Computed values

When trigonal GeSi5 (space group P-3m1) (+2% axial strain in the [0001] direction) is calculated with PBEsol (remark: without LO-TO splitting), the top optical phonon is 497 cm-1.

We ran PBEsol on tetragonal Al3Fe2Ru (space group P4/mmm) and found that its net moment is 0.3 μB/atom.

When trigonal C6H16ClN (space group P31c) (at 0.5 GPa) is calculated with HSE06+BSE, the binding energy of the lowest direct exciton is 1.512 eV, the energy of the lowest bright exciton is 6.015 eV and the refractive index at 589 nm with excitons is 1.697.

We ran r²SCAN on Na5AuAs2 (space group R-3m) and found that its elastic constant C33 is 74.69 GPa, its elastic constant C44 is 6.83 GPa, its Poisson's ratio (Hill average) is 0.311, its longitudinal speed of sound in a polycrystal is 3.406 km/s, its transverse speed of sound in a polycrystal is 1.783 km/s and its elastic Debye temperature is 207.7 K.

We ran GLLB-SC on epsilon-diindium trisulfide and found that its hole mass (harmonic mean over directions) is 0.767 m_e.

When tetragonal AuLiO4Sr2 (space group P4/mmm) (ε_biax = +1% in the (001) plane) is calculated with HSEsol, the calculated band gap is 2.9 eV.

When Zn4NiAgGa2 (space group P4/mmm) is calculated with PBEsol, the volume is 15 Å³/atom.

When triclinic BaP10Si7 (space group P1) (ε_biax = -1.6% in the (001) plane) is calculated with HSE06, the calculated band gap is 1.3 eV.

We ran HSE06 on Ba3SrTa2O9 (space group P63/m) (+0.8% biaxial strain in the (0001) plane) and found that its lattice constant a is 6.124 Å, its lattice constant c is 15.41 Å, its density is 6.671 g/cm³, its mean distance to the nearest neighbour is 2.141 Å, its shortest distance from Ta to its first shell of neighbours is 1.896 Å and its longest distance from Ta to its first shell of neighbours is 2.135 Å. Experimentally, unstrained Ba3SrTa2O9 (P63/m) has a = 6.078, c = 15.336 Å (diffraction).

We ran rVV10 on CClN (space group I4mm) (at 4 GPa) (remark: without LO-TO splitting) and found that its top optical phonon is 2186 cm-1. As measured, CClN (Pmmn) at ambient pressure has a highest zone-centre phonon of 2210 cm⁻¹ (polycrystal, 78 K, Raman).

When rhombohedral Cs3F4K (space group R3m) is calculated with PBE0, the calculated band gap is 7.7 eV.

When monoclinic FeRh2Se6 (space group C2/m) is calculated with optPBE-vdW (remark: doubtful: it includes the strain energy of another functional's geometry), the energy of formation is -0.4 eV/atom.

When hexagonal GaPd3 (space group P6_3/mmc) is calculated with LDA+SOC, the calculated band gap is 0.0 eV.

We ran DD-r2SCANH on monoclinic C12H9NOS2 (space group P2_1/c) (at 1 GPa) and found that its calculated smallest direct gap is 4.371 eV.

When orthorhombic AgF5Mg2 (space group Cmcm) (ε_biax = -2% in the (001) plane) is calculated with HISS+SOC, the volume is 12 Å³/atom.

We ran HSE06+D3 on monoclinic C16H28CuN2O2 (space group C2/c) and found that its net moment is 0.0 μB/atom.

We ran r2SCAN-L on YCu2AlGa (space group I4mm) (at 5 GPa) and found that its density of states within about 0.2 eV of the Fermi level is 0.490 states/eV per atom.

We ran PBEsol on Cs2SnCl2At2 (space group I4/mmm) and found that its mean electron mass is 0.25 m_e.

When tetragonal AlCo2Hf (space group P4/mmm) is calculated with PBEsol, the energy of formation is -0.5 eV/atom.

When Zn4BiAs2 (space group P1) is calculated with PET-OMat-S (machine-learned potential), the bulk modulus is 29 GPa.

We ran PBEsol on trigonal Mn5W4 (space group P-3m1) and found that its net moment is 0.2 μB/atom.

We ran rev-vdW-DF2 on V2Sn2S3Se5 (space group P3m1) (no spin) and found that its density of states within about 0.4 eV of the Fermi level is 0.611 states/eV per atom and its energy relative to the ferromagnetic start is 131.7 meV per V atom.

When orthorhombic Al3Ni3RuTi (space group Amm2) is calculated with MS0 (remark: doubtful: it includes the strain energy of another functional's geometry), the energy of formation is -0.7 eV/atom.

When Ta4CoAl3 (space group Cm) is calculated with HSE06, the net moment is 0.3 μB/atom.